crystal  symmetry  system  method  remark  result  measured
wurtzite gallium monophosphide  -  Ni dopant on a Ga site, 1 in 18  r2SCAN  doubtful  substitution energy 1.74 eV  -
Ga1 Nb6 Pd1  Pm-3, No. 200  neutral C interstitial defect, 32-atom cell, from the pure elements  r2SCAN  -  formation energy 0.83 eV  -
Mg2CoWO6  R3  Ag substituting for Mg (site 1 of 2), 1 in 8  r2SCAN  -  lattice constant a 5.166 Å; lattice constant c 13.83 Å; mean distance from the doped site to its 6 nearest neighbours 2.515 Å; change in volume per atom 1.319 %  -
In2 O1 Sc6(111)  Fm-3m, No. 225  10.3 Å film  r2SCAN  -  surface energy 1.30 J/m2  -
Bi1 Ca2 O6 Sn1  R3, No. 146  neutral H interstitial defect, 30-atom cell, from the pure elements  LDA  doubtful: it includes the strain energy of another functional's geometry  formation energy 0.59 eV  -
Mg1 Rh6 W1  P4/mmm, No. 123  Al dopant on a Mg site, 1 in 4  MACE-MPA-0 (machine-learned potential)  -  substitution energy -1.04 eV  -
Ag1 Au7 In2 Sn2  C2/m, No. 12  Ge dopant on a Sn site, 1 in 4  HSE06  -  density of states within about 0.4 eV of the Fermi level 0.300 states/eV per atom  -
cubic strontium ferrate(IV)  -  -  PBEsol  -  bulk modulus 168 GPa  bulk modulus = 146 GPa
I1 Mg1 Sb1 Se2(100)  C2/m, No. 12  6.6 Å film  r2SCAN  -  electron affinity 4.53 eV  -
thallium metaperiodate(001)  I4_1/a, No. 88  12.6 Å film  OFR2  -  ionization energy 7.41 eV  -
Pb7 S1 Se4 Te2  Fmm2, No. 42  Na dopant on a Pb site (site 3 of 7), 1 in 14  HSE06  -  calculated widest gap near the Fermi level 0.554 eV; calculated gap between filled and empty levels 0.000 eV  -
Ag4 La1 Sn1  F-43m, No. 216  neutral missing Sn atom, 24-atom cell, from the pure elements  AM05  doubtful: it includes the strain energy of another functional's geometry  formation energy 1.32 eV  -
IrCu  -  (100) film, about 11 Å thick ({111} on the underlying cubic axes), with Ag for the outermost Cu  LDA  -  density of states within about 0.2 eV of the Fermi level 1.180 states/eV per atom  -
Al8 Ni1 Rh3  Pm-3m, No. 221  -  MACE-MPA-0 (machine-learned potential)  -  volume 16.5 Å³/atom  -
GdInO3  Pnma  (100) surface, 8.8 Å film  r2SCAN  -  largest spin moment on one atom 6.919 μB  -
C1 Mo1 N2 Nb2  P3m1, No. 156  -  WC  -  density of states within about 0.4 eV of the Fermi level 0.233 states/eV per atom  -